DFT-LDA run on SnSi4C5 in R3m, rhombohedral, ε_biax = +1.2% in the (10-10) plane finished: calculated energy gap = 0.83 eV
DFT (PBE) run on titania in P42/nmc, tetragonal (remark: without LO-TO splitting) finished: top zone-centre optical mode = 633 cm^-1; vs experimental value: TiO2 (rutile, P42/mnm): highest zone-centre phonon 826 cm⁻¹ (Raman-active B2g mode)
HSE06 hybrid DFT run on PZT 50/50 in P4/mmm, tetragonal finished: calculated Eg^dir = 3.588 eV
TPSS run on K2SeO in P63mc finished: hole effective mass (harmonic mean over directions) = 1.103 m₀
DFT (PBEsol) run on LuLaRu6Si4 in P6/mmm, hexagonal, ε_biax = -2% in the (0001) plane (remark: doubtful) finished: energy relative to the unstrained structure = 13.57 meV/atom
rev-vdW-DF2 run on PtOSe in P3m1, trigonal finished: ΔEf = -0.38 eV/atom
HSE06@PBE run on GeBi4Te7 in P-3m1, trigonal, ε_biax = +0.5% in the (0001) plane finished: calculated Eg^dir = 0.608 eV; vs experimental value: unstrained GeBi4Te7 (P-3m1): band gap 0.21 eV (powder, temperature dependence of resistivity in the intrinsic region)
PET-OMat-S (machine-learned potential) run on RuCoNiSi6 in P3m1, trigonal finished: single-crystal elastic constant C44 = 47.44 GPa
LAK run on Sr2CaSn3O9 in P4/mmm, tetragonal, under 4.5 GPa finished: calculated Eg^dir = 4.130 eV
MEAM (force field) run on hcp Cu in P63/mmc, +2% biaxial strain in the (11-20) plane finished: lowest optical-branch frequency at the BZ center (negative for an imaginary mode) = 98.00 cm^-1
DFT-LDA run on 2H-YCuO2 in P63/mmc, at 12 GPa (remark: doubtful) finished: hole effective mass (harmonic mean over directions) = 1.613 m₀
SevenNet-l3i5 (machine-learned potential) run on K2NaCl3 in P-3m1, trigonal, 17% unlike-species pairs, P-3m1 ordering finished: ΔEf = -1.94 eV/atom
HSE06@PBE run on θ-aluminium oxide in C2/m, monoclinic, under 7.5 GPa finished: calculated energy gap = 6.72 eV; vs experimental value: Al2O3 (θ, C2/m) at ambient pressure: band gap 7.4 eV
DFT (PBEsol) run on Ni2GeSi in Pmc21, orthorhombic, ε_[010] = -1%, uniaxial finished: maximum distance from Si to its first-shell neighbors = 2.756 Å, avg. transverse strain εT = 0.336 %
revPBE+D3(BJ) run on AuSbCl2I2 in P3m1, trigonal finished: DOS near EF (about ±0.2 eV) = 0.602 states/eV per atom
PET-MAD-S 1.6 (machine-learned potential) run on Sc4Ga3AlN8 in P-4, tetragonal finished: volume per atom = 12.7 Å^3/atom
GLLB-SC run on HfO2 in C2/m, -1.6% biaxial strain in the (100) plane (remark: doubtful) finished: hole effective mass (harmonic mean over directions) = 4.296 m₀
MACE-MPA-0+D3(BJ) (machine-learned potential) run on InGaSeTe in P-6m2, hexagonal finished: lowest optical-branch frequency at the BZ center (negative for an imaginary mode) = 19.44 cm^-1
WC run on TiSnSe4, 2D sheet (remark: doubtful) finished: DOS near EF (about ±0.2 eV) = 0.216 states/eV per atom
DFT (PBE) run on ScGaN2 in R-3m, rhombohedral finished: volume per atom = 10.7 Å^3/atom
rSCAN run on SrNi2Ge2 in I4/mmm, tetragonal (remark: doubtful: it includes the strain energy of another functional's geometry) finished: ΔEf = -0.52 eV/atom
PET-OMat-S+D3(BJ) (machine-learned potential) run on Zr2Se3S in Cm finished: volume per atom = 23.8 Å^3/atom
DFT (PBEsol) run on GeSi3 in R3m, rhombohedral finished: lowest optical-branch frequency at the BZ center (negative for an imaginary mode) = 89.59 cm^-1
PET-MAD-S 1.6+D3(BJ) (machine-learned potential) run on BaMoS4 in I41/a, tetragonal, ε_[001] = -1%, uniaxial finished: energy relative to the unstrained structure = 0.283 meV/atom, uniaxial stress σ (positive in tension) = -0.339 GPa
DFT (PBEsol) run on Be2Ge in Fm-3m, cubic, +2.25% biaxial strain parallel to (110), zero out-of-plane strain finished: DOS near EF (about ±0.2 eV) = 0.098 states/eV per atom, energy relative to the unstrained structure = 9.004 meV/atom, average in-plane stress (tensile positive) = 4.992 GPa
r2SCAN meta-GGA run on LaAu3GaAl in P2/m, monoclinic (remark: doubtful: it includes the strain energy of another functional's geometry) finished: ΔEf = -0.67 eV/atom
PET-OMAD-S (machine-learned potential) run on fluorite-type CoSi2 in Fm-3m, at 3 GPa finished: volume per atom = 12.3 Å^3/atom; vs experimental value: CoSi2 (Fm-3m) at ambient pressure: volume 12.87 Å³/atom (diffraction)
WC run on PbSiGe2 in P3m1, trigonal finished: calculated energy gap = 0.00 eV
PET-OMat-S (machine-learned potential) run on HgCdSeTe in P4/mmm finished: incompressibility = 52 GPa
HSE06@PBE run on K4ZnBiAs in R3m, rhombohedral, ε_biax = +1% in the (10-10) plane finished: calculated Eg^dir = 0.935 eV
PET-OMAD-S (machine-learned potential) run on YPS4 in I-4 (remark: doubtful: the cell is unstable against strain in DFT) finished: single-crystal elastic constant C44 = 17.51 GPa, polycrystalline Poisson's ratio ν (Hill average) = 0.270, aggregate compressional wave velocity VP = 4.164 km/s, vt (polycrystal) = 2.339 km/s, Debye temperature from elastic constants = 276.3 K
DFT (PBEsol) run on M'-type yttrium tantalate, ε_biax = -3% in the (100) plane finished: calculated Eg^dir = 4.334 eV; vs experimental value: unstrained YTaO4 (C2/c): optical gap 5.0 eV (single crystal, absorption edge from Tauc plots of polarized transmittance)